DFT results

Task: estimate the rev-vdW-DF2 result for PbSiS₂F₂ (space group Pmn2₁, no. 31).
Answer: theoretical min. direct gap 2.178 eV

Q: What does PBE0@PBE give for Sr₂MgTeO₆ (space group C2/m, no. 12)?
A: The theoretical min. direct gap is 5.151 eV.

Task: estimate the GW (G0W0 from PBE) result for B1 CsI.
Answer: theoretical min. direct gap 6.011 eV
As measured, CsI (Pm-3m) has a band gap of 6.2 eV.

Task: estimate the PBE result for a sheet of W₂MoS₃Se₃.
Answer: theoretical min. direct gap 1.604 eV

Q: What does HSE06@PBE give for GaAl₂As₃ (space group I4̄m2, no. 119) (+1% strain applied along the [001] axis)?
A: The theoretical min. direct gap is 2.024 eV.

Q: What does LDA give for MgGe₂ZrO₅ (space group P3m1, no. 156)?
A: The theoretical min. direct gap is 1.166 eV.

Task: estimate the GFN1-xTB (tight binding) result for 2H-SiC (space group P6₃mc, no. 186) (+2% (0001) biaxial strain, out-of-plane dimension fixed).
Answer: theoretical min. direct gap 4.251 eV
Experiment gives unstrained SiC (cubic, F-43m) a smallest direct gap of 6.0 eV (300 K).

Q: What does rev-vdW-DF2 give for WMo₃S₈ (space group Imm2, no. 44) (-1% strain applied along the [001] axis)?
A: The theoretical min. direct gap is 1.488 eV.

Task: estimate the HSE06 result for Hg₃Zn₃STe₅ (space group P3m1, no. 156).
Answer: theoretical min. direct gap 0.263 eV

Task: estimate the HSE06 result for wurtzite GaAs (space group P6₃mc, no. 186).
Answer: theoretical min. direct gap 1.018 eV
Experiment gives GaAs (zincblende, F-43m) a band gap of 1.42 eV (297 K, earlier measurement quoted from literature).

Task: estimate the HSE06@PBE result for wurtzite MgO (space group P63mc) (-2% biaxial strain in the (10-10) plane).
Answer: theoretical min. direct gap 5.023 eV
Measurements on unstrained MgO (Fm-3m) find a band gap of 7.8 eV (direct).

Task: estimate the WC result for Zn2HfGeO6 (space group R3) (on the lattice of Zn2HfSnO6).
Answer: theoretical min. direct gap 2.576 eV

Task: estimate the PBE result for Pb3ZrTi2O9 (space group Cmm2).
Answer: theoretical min. direct gap 2.920 eV

Task: estimate the HSE06@PBE result for NaCl-type SrO (6 GPa).
Answer: theoretical min. direct gap 5.051 eV
When SrO (NaCl type, Fm-3m) at ambient pressure is measured, the smallest direct gap is 5.79 eV (single crystal, 2 K, direct gap at X point).

Task: estimate the HSE06 result for cubic PbHfO₃.
Answer: theoretical min. direct gap 3.533 eV
In experiments on PbHfO3 (perovskite, Pbam), the band gap is 3.4 eV (optical measurement).

Q: What does PBEsol give for InGaAl₂N₄ (space group Pm, no. 6)?
A: The theoretical min. direct gap is 1.636 eV.

Q: What does TPSS give for YLuSi₂O₇ (space group C2, no. 5) (+1.6% strain applied along the [001] axis)?
A: The theoretical min. direct gap is 5.112 eV.

Task: estimate the r²SCAN result for Na₃V₆N₁₁ (space group P4bm, no. 100) (+3.6% (100) biaxial strain, out-of-plane dimension fixed).
Answer: theoretical min. direct gap 1.283 eV

Task: estimate the HSE06@PBE result for Be₃CdO₄ (space group Pm, no. 6).
Answer: theoretical min. direct gap 3.395 eV

Task: estimate the r2SCAN+D3(BJ) result for GaCu₂InO₄ (space group P3̄m1, no. 164).
Answer: theoretical min. direct gap 1.544 eV

Task: estimate the PBE result for BaSrZnO₃ (space group Imm2, no. 44).
Answer: theoretical min. direct gap 1.021 eV

Q: What does GW (G0W0 from PBE) give for InBN2 (space group P3m1)?
A: The theoretical min. direct gap is 1.523 eV.

Q: What does PBEsol+D3(BJ) give for beta-GaS (+1.5% [11̄00] uniaxial strain, lateral dimensions fixed)?
A: The theoretical min. direct gap is 1.386 eV.
Experimentally, unstrained GaS (hexagonal layered, P63/mmc) has a smallest direct gap of 3.1 eV.

Task: estimate the HSE06@PBE result for CdHgI4 (space group P-4m2) (-2.25% biaxial strain in the (001) plane).
Answer: theoretical min. direct gap 2.420 eV

Q: What does r²SCAN give for MgZn₃O₄ (space group P3m1, no. 156) (+1.6% (0001) biaxial strain, out-of-plane dimension fixed)?
A: The theoretical min. direct gap is 1.627 eV.
In the lab, MgZn3O4 (alloy, P63mc) shows a band gap of 3.83 eV (film, optical absorption).

Q: What does PBE+D3(BJ) give for W₂S₃Te (space group Pmc2₁, no. 26) (-3.6% strain applied along the [100] axis)?
A: The theoretical min. direct gap is 1.116 eV.

Task: estimate the PBE+D3(BJ) result for AsPS₃ (space group C2/m, no. 12) (fixed AsPSe₃ cell).
Answer: theoretical min. direct gap 0.675 eV

Q: What does LDA give for a sheet of WTeSe (isotropic in-plane strain of +0.75%)?
A: The theoretical min. direct gap is 1.395 eV.

Task: estimate the PBE result for a sheet of AuCl.
Answer: theoretical min. direct gap 2.241 eV

Task: estimate the PW91 result for a sheet of Bi3SbSe6.
Answer: theoretical min. direct gap 1.116 eV

Task: estimate the rev-vdW-DF2 result for InGa3S4 (space group P3m1) (on the lattice of InGa3Se4).
Answer: theoretical min. direct gap 0.642 eV

Q: What does PBEsol give for P₂S₅ (space group Fdd2, no. 43)?
A: The theoretical min. direct gap is 1.522 eV.